Calculated properties

Mo2WS6 (Cm, monoclinic) by HSE06@PBE -> calculated band gap E_g 1.33 eV
Fe2P-type Pt2Ge by DFT (LDA) -> calculated band gap E_g 0.00 eV
AlGa2As3, (11-20)-cut slab, ~8 Å thick ({110} of the parent cubic lattice) by DFT (r2SCAN) -> calculated band gap E_g 1.36 eV
galena (PbS) (Fm-3m), (001) surface, 9.0 Å film by revTPSS -> calculated band gap E_g 1.08 eV; vs experiment: PbS (Fm-3m): band gap 0.29 eV (at 4.2 K, by infrared absorption spectroscopy, on a natural sample)
Ga3PAs2(11-20) surface (P3m1, trigonal), thickness t = 5.9 Å by DFT-PBEsol -> calculated band gap E_g 0.20 eV
ilmenite sodium antimonate(11-20) surface, thickness t = 5.3 Å by DFT (LDA) (remark: doubtful: the cells may differ in a second way, such as a distortion that only some of them made, so their differences needn't come from the stated change) -> calculated band gap E_g 2.20 eV; vs experiment: bulk NaSbO3 (ilmenite, R-3): band gap 3.6 eV
Ga2AsN (Cm, monoclinic) by HSE06+D4 -> calculated band gap E_g 1.31 eV
CdS (cadmium sulfide) (P63mc, hexagonal), (10-10)-oriented surface, thickness t = 7.3 Å by hybrid DFT (HSE06) -> calculated band gap E_g 2.35 eV; vs experiment: bulk CdS (wurtzite, zincblende): band gap 2.42 eV (300 K, direct)
Zn2SrAs2 (P-3m1, trigonal) by hybrid DFT (HSE06) -> calculated band gap E_g 1.09 eV
Al2PAs(100) surface (P-4m2, tetragonal), thickness t = 17.9 Å by hybrid DFT (HSE06) -> calculated band gap E_g 1.73 eV
MoGeO4 (Cmmm, orthorhombic) by DFT (r2SCAN) (remark: not the ground state) -> calculated band gap E_g 0.00 eV
CuPt-ordered AlGaAs2(11-20) surface (R3m, rhombohedral), thickness t = 4.0 Å by HSE06@PBE -> calculated band gap E_g 2.38 eV
VNi2, (010) film, about 7 Å thick, with Mo for the outermost V by AM05 -> calculated band gap E_g 0.00 eV
zinc-blende GaP (F-43m), (110) surface, 5.8 Å film by PBE0@PBE -> calculated band gap E_g 1.79 eV; vs experiment: bulk GaP (zincblende, F-43m): band gap 2.25 eV (300 K)
orthorhombic AgCsCl2 by HSE06@PBE -> calculated band gap E_g 3.79 eV; vs experiment: optical gap 4.17 eV (powder, UV-vis spectrum)
Bi2Te2S (R-3m, rhombohedral), 2D form, 2L by PBE+D3(BJ) -> calculated band gap E_g 0.57 eV; vs experiment: bulk Bi2Te2S (R-3m): band gap 0.22 eV (polycrystal, from the Seebeck coefficient against temperature)
NbTa2Ge3Si3(001) surface (C2, monoclinic), thickness t = 20.1 Å by DFT (LDA) -> calculated band gap E_g 0.00 eV
NiIrGeSi(010) surface (Pmc21, orthorhombic), thickness t = 11.8 Å by DFT-PBEsol -> calculated band gap E_g 0.00 eV
TiSiC2(11-20) surface (P63mc, hexagonal), thickness t = 6.4 Å by DFT-PBE -> calculated band gap E_g 0.71 eV
Bi3SbSe2Te4 (Cm, monoclinic), 2D form, layer number N = 1 by GLLB-SC -> calculated band gap E_g 1.70 eV
Lu4Pt2CoNiSb4 (R3m) by DFT (r2SCAN) -> calculated band gap E_g 0.00 eV
rock-salt lead selenide(001) surface (Fm-3m, cubic), thickness t = 6.2 Å by DFT (r2SCAN) -> calculated band gap E_g 1.68 eV; vs experiment: bulk PbSe (Fm-3m): band gap 0.26 eV (295 K, optical absorption edge)
GaInSe2 (P-3m1, trigonal) by HSE06@PBE -> calculated band gap E_g 1.08 eV
GeSi3(11-20) surface (R3m, rhombohedral), slab thickness 5.9 Å, H-passivated by DFT-PBE -> calculated band gap E_g 1.50 eV
SnGeS4 (P2/m, monoclinic) by PBE0@PBE -> calculated band gap E_g 2.28 eV
w-BN (P63mc), (10-10) surface, 6.6 Å film by WC -> calculated band gap E_g 4.52 eV; vs experiment: bulk BN (hexagonal, P63/mmc): band gap 6.4 eV (approximate)
Mg2AsI(11-20) surface (P3m1, trigonal), thickness t = 8.2 Å by HSE06@PBE -> calculated band gap E_g 1.97 eV
diamond cubic Si (Fd-3m), (110) surface, 9.6 Å film, hydrogen-capped by revTPSS -> calculated band gap E_g 1.04 eV; vs experiment: bulk Si (Fd-3m): band gap 1.1 eV (bulk)
Cu2InAlO4 (P-3m1), (10-10) surface, 8.1 Å film by DFT-PBE -> calculated band gap E_g 0.38 eV
CdI2-type hafnium disulfide, 2D form, 3L by GLLB-SC -> calculated band gap E_g 2.16 eV; vs experiment: bulk HfS2 (1T layered, P-3m1): band gap 2.0 eV
ZnGeN2 (zinc germanium nitride) (P21/c, monoclinic), (010)-oriented surface, thickness t = 9.6 Å by DFT-PBEsol -> calculated band gap E_g 1.52 eV; vs experiment: bulk ZnGeN2 (Pna21): band gap 3.2 eV
MoW2Si6 (C222, orthorhombic) by HSEsol -> calculated band gap E_g 0.35 eV